[r2SCAN] C4 O4 Pb1 [I4₁/amd]: bulk modulus B_0 = 57 GPa
[r2SCAN] P1 Si1 V6 [Pm3̄]: bulk modulus B_0 = 215 GPa
[r2SCAN+rVV10] Bi4 Pt3 [C2/m]: bulk modulus B_0 = 90 GPa
[r2SCAN] MoPt8 [I4/mmm]: bulk modulus B_0 = 277 GPa
[r2SCAN] Ag1 Cu1 O2 [C2/m]: bulk modulus B_0 = 65 GPa [experiment: bulk modulus 118.2 GPa (high-pressure X-ray powder diffraction to 36 GPa)]
[r2SCAN] scheelite-type KReO₄: bulk modulus B_0 = 26 GPa [experiment: bulk modulus 18 GPa]
[r2SCAN] Sr2RuO5 [Pnma]: bulk modulus B_0 = 100 GPa
[r2SCAN+U] Mo1 O6 Ti1 Zr1 [Pc]: bulk modulus B_0 = 224 GPa